Crystal  Symmetry  System  experimental value  Functional  Remark  Result
ordered In0.5Ga0.5As  Cm, #8  +1.5% biaxial strain in the (001) plane, other dimensions held  -  r2SCAN  -  average nearest-neighbour interatomic distance 2.529 Å; minimum first-shell distance around In 2.622 Å; maximum first-shell In–neighbour separation r_max 2.668 Å
In4Al2PSb5  P3m1  -  -  PET-OMat-S (machine-learned potential)  -  lowest ω_opt(Γ) (< 0 if imaginary) 22.33 1/cm
ZnCaO2  P4/mmm, #123  -  -  PBEsol  -  calculated energy band gap 0.76 eV
SnCu2Sb  R3m, #160  -  -  HISS  -  D(E) averaged from about 0.2 eV below to about 0.2 eV above EF 0.331 states/eV per atom; mean magnitude of the group velocity on the Fermi surface 10.99 10⁵ m/s
MoWGe2Si2  Cm, #8  -  -  BEEF-vdW  -  D(E) averaged from about 0.2 eV below to about 0.2 eV above EF 0.138 states/eV per atom
VSe  P6_3/mmc, #194  +2% uniaxial strain along [0001]  unstrained VSe (P63/mmc): volume = 16.59 Å³/atom (diffraction)  MACE-MPA-0 (machine-learned potential)  not the ground state  cell volume per atom 18.0 A^3/atom
GaTi3  P6_3/mmc, #194  on the lattice of Ti3Sn  -  HSE06  -  D(E) averaged from about 0.2 eV below to about 0.2 eV above EF 0.404 states/eV per atom
hexagonal GaTe  -  -  GaTe (P63/mmc): smallest direct gap = 1.45 eV (film, optical transmission)  rVV10  -  calculated energy band gap 0.00 eV
BiCdMgLi2Sb  Pmm2, #25  +5.4% shear strain between [001] and [100]  -  r²SCAN+SOC  -  strain-induced change in total energy 6.435 meV/atom; shear stress σs 1.497 GPa
alpha-V2O5  Pmmn, #59  +3% biaxial strain in the (100) plane  unstrained V2O5 (Pmmn): electronic permittivity = 4, refractive index = 2.42  r2SCAN  -  lowest ω_opt(Γ) (< 0 if imaginary) 69.85 1/cm; orientationally averaged electronic relative permittivity εr,∞ 4.813; polarization-averaged long-wavelength refractive index 2.194
LaTiNi2Ge2  P-3m1  -  -  MACE-MPA-0 (machine-learned potential)  -  cell volume per atom 17.6 A^3/atom
HfZnAs2  R-3m, #166  -  -  SevenNet-l3i5 (machine-learned potential)  -  lowest ω_opt(Γ) (< 0 if imaginary) 60.01 1/cm
SrPdP  I41md  -1% uniaxial strain along [100]  -  LDA  -  D(E) averaged from about 0.2 eV below to about 0.2 eV above EF 0.408 states/eV per atom; strain-induced change in total energy 0.630 meV/atom; uniaxial stress (+ tensile, − compressive) -0.984 GPa
Fe4RuNb  F-43m, #216  -  -  TM  -  cell volume per atom 12.3 A^3/atom
PbAg2SeTe2  Cmc2_1, #36  on the lattice of Ag2SnSeTe2  -  r2SCAN  -  D(E) averaged from about 0.4 eV below to about 0.4 eV above EF 0.458 states/eV per atom
BiAuKCs  Ama2, #40  -  -  PBEsol  doubtful  hole eff. mass (directional harmonic avg.) 0.995 m_0
Zn2TiSi  P4/mmm, #123  +2% biaxial strain in the (001) plane  -  LDA  without LO-TO splitting  highest phonon wavenumber at q = 0 (without LO–TO splitting) 320 1/cm
Pb2La2SO3Cl2  Pm, #6  -  -  r²SCAN+rVV10  -  ΔHf -2.34 eV atom⁻¹
In4P3As  P3m1  +2.4% uniaxial strain along [0001], other dimensions held  -  PBEsol+D3  -  strain-induced change in total energy 5.991 meV/atom; uniaxial stress (+ tensile, − compressive) 2.992 GPa
anatase HfO2  -  -  HfO2 (phase not stated): smallest direct gap = 5.9 eV  LDA  -  calculated Eg^dir 4.655 eV
MoCa2O5  C2, #5  -  -  HSEsol  -  Debye temperature from elastic wave velocities 409.0 K
Ca2BiSb2  Immm  -  -  r2SCAN  without LO-TO splitting  highest phonon wavenumber at q = 0 (without LO–TO splitting) 182 1/cm
Ca4PbTe5  I4/mmm  -  -  r2SCAN  -  unit-cell edge length a 4.538 Å; cell parameter along the c axis 32.11 Å; crystallographic density Dx 5.050 g/cc; average nearest-neighbour interatomic distance 3.192 Å
AgY2In  P4/mmm, #123  -  -  LDA  -  lowest ω_opt(Γ) (< 0 if imaginary) 92.48 1/cm
Mn3Si  Pm-3n, #223  -  Mn3Si (Fm-3m): volume = 11.67 Å³/atom (diffraction)  MACE-MPA-0 (machine-learned potential)  -  cell volume per atom 11.1 A^3/atom
1T-HfS2  P-3m1  +3.6% uniaxial strain along [1-100]  -  r²SCAN+D3(BJ)  -  cell volume per atom 22.7 A^3/atom
WTaCN  Pmn2_1, #31  -  -  PBEsol  -  lowest ω_opt(Γ) (< 0 if imaginary) 122.8 1/cm; λep 0.323; electronic mean free path ℓ at 300 K 7.814 nm
CuRu2Ta  I-4m2, #119  -  -  LDA  -  calculated energy band gap 0.00 eV
AlIn2Lu  P4/mmm, #123  -  -  HSE12s  -  calculated energy band gap 0.00 eV
Na2Pd3Se4  Fmmm  -  -  rMS-RPBEl  -  calculated Eg^dir 0.828 eV
Ti2ScB4  Immm, #71  -  -  optB88-vdW  -  D(E) averaged from about 0.2 eV below to about 0.2 eV above EF 0.474 states/eV per atom
LiGaF4  Cmmm  -  -  PBEsol  -  static dielectric constant ε0 7.2